Simulation summary

We ran r2SCAN+rVV10 on PbBiS2Br [P21/m] and found that its atomic volume is 30.1 Å3/atom.
As measured, IrV (P4/mmm) has a volume of 13.79 Å³/atom (diffraction). When orthorhombic IrV [#65] is calculated with r2SCAN, the atomic volume is 13.7 Å3/atom.
We ran r2SCAN on Tl2Mn2ZrS4 [C2/m] and found that its atomic volume is 22.2 Å3/atom.
When Sr2ZnAl2 [Immm] is calculated with r2SCAN, the atomic volume is 27.0 Å3/atom.
When cubic OsNbSb [#216] is calculated with r2SCAN, the atomic volume is 19.9 Å3/atom.
When HfZr2Ni4Si4 [Immm] is calculated with r2SCAN, the atomic volume is 14.1 Å3/atom.
When monoclinic CoCdGe2O6 [#15] is calculated with r2SCAN+U, the atomic volume is 11.9 Å3/atom.
When orthorhombic AuAg2Ca3 [#65] is calculated with r2SCAN, the atomic volume is 24.5 Å3/atom.
We ran r2SCAN on triclinic Ir2Ni5W2 [#2] and found that its atomic volume is 12.5 Å3/atom.
We ran r2SCAN on monoclinic NpBa2LiO6 [#12] and found that its atomic volume is 14.7 Å3/atom.
We ran r2SCAN on monoclinic Cr2Cs2O7 [#15] and found that its atomic volume is 20.0 Å3/atom.
We ran r2SCAN on Ca2NiCu3 [P63/mmc] and found that its atomic volume is 16.5 Å3/atom.
We ran r2SCAN on orthorhombic PbCs2F5 [#71] and found that its atomic volume is 24.5 Å3/atom.
When MoCr2Pd9 [P4/mmm] is calculated with r2SCAN, the atomic volume is 14.9 Å3/atom.
When RbCuThTe3 [Cmcm] is calculated with r2SCAN+rVV10, the atomic volume is 34.0 Å3/atom.
We ran r2SCAN on orthorhombic In5Cu2Y [#71] and found that its atomic volume is 21.6 Å3/atom.